tetragonal CaRb$_2$Cl$_2$I$_2$ [No. 139], pressure: 6 GPa by LAK -> cell volume per atom 31.6 Å³/atom
rhombohedral ZnCd$_2$MgSe$_4$ [No. 160] by PBEsol -> cell volume per atom 26.1 Å³/atom
zincblende zinc monoselenide, +4.5% uniaxial deformation along [110] by r2SCAN+D3(BJ) -> cell volume per atom 22.6 Å³/atom; vs lab value: unstrained ZnSe (F-43m): volume 22.76 Å³/atom (diffraction)
triclinic GaScZnSe$_3$Te [No. 1] by PBEsol+U -> cell volume per atom 26.9 Å³/atom